compound; symmetry; system; functional; remark; result; experiment
tetradymite-type Sb2SeTe2; R-3m; +2.25% shear strain between [1-100] and [0001]; optPBE-vdW; -; "strain-induced change in total energy 0.657 meV per atom; shear stress 0.269 GPa"; -
Mn4Mg4Si3Ge; I4mm, No. 107; +1% [110] uniaxial strain; PBEsol+DMFT; "not the ground state; doubtful: the result may owe much to the strain of another method's geometry"; "largest long-lived d-shell local moment in the paramagnetic state 2.475 Bohr magnetons; largest instantaneous d-shell magnetic moment 2.930 Bohr magnetons"; -
hexagonal MoP; -; -; vdW-DF-cx; -; "DOS within ~0.2 eV of E_F 0.391 states/eV per atom; avg. Fermi velocity v_F 6.223 10⁵ m/s"; -
ZnAuZrMg; F-43m, No. 216; -; PET-OMat-S (machine-learned potential); -; B_0 99 GPa; -
Al2Ru; P4/mmm, No. 123; -; LDA; -; theoretical VBM–CBM gap 0.00 eV; Al2Ru (Fddd): band gap = 0.3 eV (polycrystal, 95% dense, Arrhenius fit of resistivity above 500 K)
AgIrCu2; P4/mmm, No. 123; -; AM05; -; theoretical VBM–CBM gap 0.00 eV; -
Ti5Ag; P-6m2, No. 187; -; PET-MAD-S 1.6 (machine-learned potential); -; "single-crystal elastic constant C44 16.74 GPa; Poisson's ratio (Voigt–Reuss–Hill average) 0.406; polycrystalline longitudinal sound velocity 4.716 km/s; transverse elastic wave velocity in the polycrystal 1.876 km/s; θ_D^el 244.6 K"; -
CrSrO4; I41/amd, No. 141; -; PBEsol; -; effective mass of electrons 1.34 mₑ; -
WVC2; Pmm2; -; r2SCAN-L; -; "DOS within ~0.2 eV of E_F 0.773 states/eV per atom; avg. Fermi velocity v_F 2.838 10⁵ m/s"; -
BaSe3; C2/m, No. 12; -; rev-vdW-DF2; doubtful; total-energy difference E − E_P-421m 60.13 meV per atom; -
Hf2YN3; P-3m1, No. 164; -1% [0001] uniaxial strain; r2SCAN; -; minimum optical phonon frequency ω_min at the Γ point (imaginary modes negative) 102.5 cm⁻¹; -
Zn2Mg3Se2Te3; R3m, No. 160; biaxially strained by +2% in the (10-10) plane; r2SCAN; -; "strain-induced change in total energy 5.548 meV per atom; average of the two in-plane principal stresses (tension taken as positive) 1.520 GPa"; -
Na6OSI2; Fm-3m, No. 225; -; PBEsol; -; V/N 24.2 Å3/atom; -
L12 SnPd3; Pm-3m, No. 221; +3.6% equibiaxial strain in (001), other strain components zero; r2SCAN; -; "nearest-neighbor distance averaged over all atoms 2.880 Å; shortest Pd–neighbor distance in the first coordination shell 2.880 Å; longest Pd–neighbour distance in the first coordination sphere 2.931 Å"; -
PtIr3Mo2W2; Cmm2, No. 35; -; OFR2; doubtful: it includes the strain energy of another functional's geometry; E_f -0.33 eV/atom; -
MoHf; Cmme, No. 67; -; PBEsol; -; V/N 18.0 Å3/atom; -
Hf2ZrSSe5; Cm; +1% biaxial strain in the (001) plane; HSE06+D3; -; V/N 25.6 Å3/atom; -
AuPd2; Immm, No. 71; -; MS1; -; "DOS within ~0.2 eV of E_F 1.376 states/eV per atom; avg. Fermi velocity v_F 2.974 10⁵ m/s"; -
ZrYTe; P4/nmm, No. 129; -; MACE-MPA-0 (machine-learned potential); without LO-TO splitting; highest optical phonon frequency at Γ 187 cm⁻¹; -
YHI2; P63/mmc, No. 194; -; r2SCAN+D3(BJ); -; effective mass of electrons 0.77 mₑ; -
PbRu; Pm-3m, No. 221; -; r2SCAN; without LO-TO splitting; highest optical phonon frequency at Γ 134 cm⁻¹; -
Ga2ScMg; P4/mmm, No. 123; -; r2SCAN; doubtful; avg. Fermi velocity v_F 8.253 10⁵ m/s; -
BaAgBr6; R-3m; -; LDA; doubtful: it includes the strain energy of another functional's geometry; E_f -1.18 eV/atom; -
RhCu2Al; F-43m; -; HSE06; without LO-TO splitting; highest optical phonon frequency at Γ 293 cm⁻¹; -
BiTiLaO6; P312, No. 149; -; PBEsol; -; "Hill shear modulus 46.01 GPa; Hill-averaged Young's modulus 123.3 GPa; single-crystal elastic constant C11 223.9 GPa; single-crystal elastic constant C12 126.3 GPa; single-crystal elastic constant C13 89.86 GPa"; -
NbTiSiC; P-3m1, No. 164; -; PET-OMat-S (machine-learned potential); -; B_0 177 GPa; -
Al2MoW; Pm, No. 6; -; AM05; doubtful: it includes the strain energy of another functional's geometry; E_f -0.07 eV/atom; -
Bi2CaO4; R-3m, No. 166; lattice fixed to that of SrBi2O4; DD-r2SCANH; -; theoretical lowest direct bandgap 4.360 eV; -
ScLa3S4; Cmmm, No. 65; lattice fixed to that of La3YS4; r2SCAN+SOC; -; theoretical VBM–CBM gap 0.00 eV; -
YLa2Ag; P4/mmm, No. 123; -; OFR2; doubtful; avg. Fermi velocity v_F 2.853 10⁵ m/s; -
AlGa2Zr6; P-62m, No. 189; -; HSE06; -; DOS within ~0.2 eV of E_F 0.796 states/eV per atom; -
ZnCs2F4; I4/mmm, No. 139; -; PBEsol; -; theoretical VBM–CBM gap 4.54 eV; -